LDA predicts that trigonal Te [P3121] (+1.5% biaxial strain in the (0001) plane) (remark: without LO-TO splitting) has a highest zone-center phonon of 126 cm-1. Experimentally, unstrained Te (crystalline tellurium (helical chains), P3121) has a highest zone-centre phonon of 144 cm⁻¹ (Raman spectroscopy).